With r2SCAN+rVV10, we obtain for tetragonal Zn3Mn9O16 [P-4m2, #115] (remark: without LO-TO splitting) a highest zone-center phonon frequency of 675 cm-1.
With r2SCAN+U, we obtain for monoclinic Zn2MnTa2O8 [C2/c, #15] (remark: without LO-TO splitting) a highest zone-center phonon frequency of 849 cm-1.
With r2SCANh, we obtain for monoclinic InAl2P3 [Cc, #9] (remark: without LO-TO splitting) a highest zone-center phonon frequency of 447 cm-1.
With r2SCANh, we obtain for hexagonal Tl3NbO4 [P63, #173] (remark: without LO-TO splitting) a highest zone-center phonon frequency of 825 cm-1.
With DFT-r2SCAN, we obtain for monoclinic ScP3O9 (scandium metaphosphate) [Cc, #9] (remark: without LO-TO splitting) a highest zone-center phonon frequency of 1336 cm-1.
Calculations on monoclinic K2Ti2O5 (potassium dititanate) [C2/m, #12] with DFT-HSE06 (remark: without LO-TO splitting) yield a highest zone-center phonon frequency of 931 cm-1.
Calculations on Ge3SiO8 [P3221] with r2SCANh (remark: without LO-TO splitting) yield a highest zone-center phonon frequency of 1081 cm-1.
Calculations on triclinic Hf15SiO32 [P1, #1] with DFT-r2SCAN (remark: without LO-TO splitting) yield a highest zone-center phonon frequency of 819 cm-1.
In the lab, Dy2O3 (Ia-3) shows a highest zone-centre phonon of 589 cm⁻¹ (powder, Raman). Calculations on monoclinic dysprosium oxide with r2SCAN0 (remark: without LO-TO splitting) yield a highest zone-center phonon frequency of 639 cm-1.
Calculations on Sr2Hf3O8 [C2/m] with DFT-r2SCAN (remark: without LO-TO splitting) yield a highest zone-center phonon frequency of 662 cm-1.
With DFT-HSE06, we obtain for tetragonal BaAg2GeS4 [I-42m, #121] (remark: without LO-TO splitting) a highest zone-center phonon frequency of 398 cm-1.
Calculations on Er2Be2SiO7 [P-421m] with r2SCANh (remark: without LO-TO splitting) yield a highest zone-center phonon frequency of 1046 cm-1.
Calculations on δ-strontium metasilicate with DFT-r2SCAN (remark: without LO-TO splitting) yield a highest zone-center phonon frequency of 1036 cm-1.
Calculations on BaGd2O4 [Pnma] with DFT-r2SCAN (remark: without LO-TO splitting) yield a highest zone-center phonon frequency of 562 cm-1.
Calculations on monoclinic SbO(PO4) [C2/c, #15] with DFT-HSE06 (remark: without LO-TO splitting) yield a highest zone-center phonon frequency of 1139 cm-1.
With r2SCANh, we obtain for orthorhombic ZnAlSbTe [Pmn21, #31] (remark: without LO-TO splitting) a highest zone-center phonon frequency of 339 cm-1.